Calculated properties

revTPSS run on CN3Nb2Ta2 (space group P4/mmm, No. 123), at 4 GPa finished: N(E) within ~0.2 eV of E_F = 0.459 states/eV per atom
r2SCAN meta-GGA run on monoclinic HfO2 (space group P21/c), -0.75% biaxial strain in the (001) plane finished: avg. in-plane stress (+ = tension) = -3.403 GPa
DFT (PBEsol) run on C2SiV (space group P3m1, No. 156), +1.6% biaxial strain in the (0001) plane finished: a-axis lattice constant = 3.157 Å, c lattice constant = 10.21 Å, density ρ = 3.883 g/cc, mean nearest-neighbor separation = 1.908 Å, shortest V nearest-neighbour distance = 1.924 Å, maximum distance from V to its first-shell neighbors = 2.004 Å
DFT (PBE) run on CuTa (space group C2/m, No. 12) finished: V/N = 15.5 Å³ per atom
r2SCAN meta-GGA run on PbSi3Sn6 (space group Cm, No. 8), -1.5% uniaxial strain along [100] finished: N(E) within ~0.2 eV of E_F = 0.019 states/eV per atom, energy relative to the unstrained structure = 2.017 meV/atom, longitudinal stress in uniaxial tension (+) or compression (−) = -1.392 GPa
DFT (PBEsol) run on LiMg6CrO8 (space group P4/mmm) finished: V/N = 9.2 Å³ per atom
PBEsol+D3(BJ) run on Cl2Cu (space group P4/mmm, No. 123) (remark: doubtful) finished: N(E) within ~0.2 eV of E_F = 0.571 states/eV per atom
CHGNet 0.3.0 (machine-learned potential) run on cubic AsIn (space group F-43m, No. 216), +1.2% biaxial strain in the (111) plane finished: lowest optical phonon frequency at Γ (imaginary shown as negative) = 118.3 cm-1
GW (G0W0 from PBE) run on YScO3 (space group P3m1), on the lattice of InScO3 finished: computed E_g^dir = 6.191 eV
rev-vdW-DF2 run on ReS2Se2W (space group P3m1, No. 156), at 3 GPa finished: computed band gap = 0.00 eV
DFT (PBEsol) run on 4H-Ag (space group P6_3/mmc, No. 194), +1.2% biaxial strain in the (0001) plane finished: N(E) within ~0.2 eV of E_F = 0.275 states/eV per atom, Fermi velocity averaged over the Fermi surface = 13.40 10⁵ m/s, avg. in-plane stress (+ = tension) = 2.227 GPa
DFT (PBE) run on hcp Mg (space group P6_3/mmc, No. 194), at 1.5 GPa finished: V/N = 22.0 Å³ per atom; vs expt.: Mg (P63/mmc) at ambient pressure: volume = 23.79 Å³/atom (diffraction)
MACE-MPA-0 (machine-learned potential) run on AgCu2Pd3Sn2 (space group Pm, No. 6), +1.6% biaxial strain in the (001) plane, other dimensions held finished: energy relative to the unstrained structure = 5.478 meV/atom, avg. in-plane stress (+ = tension) = 3.181 GPa
optB88-vdW run on thiospinel Co2NiS4, +1.6% uniaxial strain along [110] finished: N(E) within ~0.4 eV of E_F = 0.532 states/eV per atom
PET-OMAD-S+D3(BJ) (machine-learned potential) run on GeHfO8Si2 (space group Pm, No. 6) finished: bulk modulus B_0 = 261 GPa
HSE06@PBE run on Ge5Si3 (space group Cm), +4.5% uniaxial strain along [100], other dimensions held finished: computed band gap = 0.68 eV